compound & space group & case & method & mean atomic volume [Å3/atom] & lab value \\
\hline
Co$_{3}$NiAl$_{4}$ & Im$\bar{3}$m & - & GGA-PBEsol & 11 & - \\
Ga$_{2}$BPAs$_{2}$ & Imm2 & +1% isotropic strain within the (001) plane & PET-OMat-S (machine-learned potential) & 19 & - \\
Bi12HfO20 & I23 & +1.2% biaxial strain in the (001) plane & r²SCAN & 17 & - \\
NbPt$_{3}$ & Pmmn & -0.5% isotropic strain within the (100) plane & r²SCAN & 16 & unstrained NbPt3 (P21/m): volume = 15.35 Å³/atom (diffraction) \\
Pt6ZnSb & P4/mmm & +2.4% biaxial strain in the (001) plane & r²SCAN & 16 & - \\
VFeCoGa & F$\bar{4}$3m & - & GGA-PBEsol & 11 & - \\
MoC (molybdenum monocarbide) & P6$_{3}$/mmc & - & r²SCAN & 10 & - \\
Fe$_{5}$Co$_{2}$Pt & R3m & - & EAM (force field) & 11 & - \\